[r²SCAN+rVV10] cubic Cd3BeSe4 [P-43m], neutral Se vacancy: change in net spin moment caused by a single vacancy = 0.00 μB
[HSE06] Li3TaO4 [P2/c]: cell volume per atom = 9.3 Å^3/atom; vs observed: Li3TaO4 (C2/c): volume = 9.39 Å³/atom (diffraction)
[r²SCAN+rVV10] CsBaNbSe4 [P21/m]: net spin moment = 0.00 μB per atom
[r2SCAN] monoclinic CoIn7Ga8Al16O48 [C2]: incompressibility = 122 GPa
[HSE06+D3] TmBiTe3 [R3m] (remark: 4f levels left out): calculated minimum vertical gap between the valence and conduction bands = 1.26 eV
[HSE06+D3] rhombohedral Sb2Te3 [R-3m]: net spin moment = 0.00 μB per atom
[the study of doping limits (r²SCAN+rVV10, against HSE06's band edges)] orthorhombic BaHo2Te4 [Pnma]: n-type doping limit below the CBM = -0.88 eV, EF − EV at the p-type doping limit = -0.62 eV
[r2SCAN] perovskite CdVO3 [Pnma], (010) surface (remark: on the CdO side of (010), with the saddle 0.06 eV below the gas): r2SCAN activation energy for H2 dissociation from the gas phase = 0 eV
[r²SCAN+U] monoclinic CoIn11Mo12O48 [Cm]: ΔHf = -1.94 eV per atom
[r2SCAN] Y3InC [Pm-3m]: density = 5.49 g cm⁻³, energy above the lowest-energy combination of other phases = -109 meV/atom, cohesive energy Ec = 5.17 eV per atom, Fermi-level density of states = 0.07 per eV per atom
[derived from HSE06, and from the study of self-trapping (r²SCAN, with the carrier's self-interaction removed), with any spin-orbit correction] karrooite (MgTi2O5) [Cmcm]: calculated separation of the self-trapped hole level from the CBM (any SOC correction included in the gap) = 2.43 eV
[r²SCAN+rVV10] trigonal Zn3Ga2Se6 [P3m1]: cell volume per atom = 22.7 Å^3/atom